compound & symmetry & case & theory & result & measured \\
\hline
ScYAl4N6 & Cm, no. 8 & - & DFT (PBEsol) & ΔHf -1.6 eV atom⁻¹ & - \\
MgCdZn4O6 & Cm, no. 8 & -2.4% uniaxial strain along [010], other dimensions held & mBJ & hole effective mass mh* harmonically averaged over directions 1.162 m₀ & - \\
AsPN2Cl4 & Cm, no. 8 & +4.5% uniaxial strain along [010], other dimensions held & HSE06@PBE & calculated Eg^dir 4.422 eV & - \\
BaHgGeSe4 & Ama2, no. 40 & +1.8% shear strain between [001] and [010] & DFT (PBE) & hole effective mass mh* harmonically averaged over directions 0.807 m₀; elastic strain energy 0.558 meV/atom; shearing stress (τ) 0.321 GPa & - \\
Ba2InNbO6 & P4/mmm, no. 123 & - & HSE06@PBE & calculated band-gap energy 2.0 eV & - \\
ZnO & - & -2% uniaxial strain along [11-20] & PET-MAD-S 1.6 (machine-learned potential) & volume per atom 12 Å³ per atom & unstrained ZnO (P63mc): volume 11.90 Å³/atom (298 K, diffraction) \\
MoWS3Se & Pm, no. 6 & - & r2SCAN+rVV10 & ΔHf -0.9 eV atom⁻¹ & - \\
RuCo3Si4 & R3, no. 146 & - & DFT (PBEsol) & density ρ 7.226 g/cm^3; mean nearest-neighbour distance 2.305 Å; a 6.315 Å; unit cell dimension c 7.790 Å; average Ru-site bond length (13 nearest neighbors) 2.584 Å & - \\
FePt2Ni & P4/mmm, no. 123 & - & DFT (PBEsol) & a 3.810 Å; unit cell dimension c 3.631 Å; density ρ 15.90 g/cm^3; mean nearest-neighbour distance 2.632 Å & a = 3.871, c = 3.635 Å (ferronickelplatinum), density 15.39 g/cm³ (ferronickelplatinum) \\
NiPdSn8 & C222, no. 21 & - & vdW-DF-cx & ΔHf -0.2 eV atom⁻¹ & - \\
Heusler Ni2MnSn & Fm-3m & - & DFT (PBE) & ΔHf -0.2 eV atom⁻¹ & formation enthalpy -118.8 kJ/mol (298 K, direct reaction calorimetry) \\
ordered Si0.5Sn0.5 & I-4m2, no. 119 & at 1.5 GPa & DFT (PBE) & volume per atom 21 Å³ per atom & - \\
wolframite-type ScTaO4 & - & +3% uniaxial strain along [001], other dimensions held & DFT (r2SCAN) & calculated band-gap energy 4.4 eV & - \\
LiBPbO4 & I-4, no. 82 & - & DFT (PBE) & static dielectric constant 11 & - \\
ilmenite-type ZnSnO3 & R-3, no. 148 & - & DFT (PBE) & total energy with respect to the Cm structure -122.5 meV/atom & - \\
Sn2GeSiO8 & Pm & -3% biaxial strain in the (001) plane & DFT (PBEsol) & a 4.369 Å; lattice constant b 2.925 Å; unit cell dimension c 9.482 Å; density ρ 6.388 g/cm^3; mean nearest-neighbour distance 1.892 Å; shortest Si–neighbor distance in the first coordination shell 1.771 Å & - \\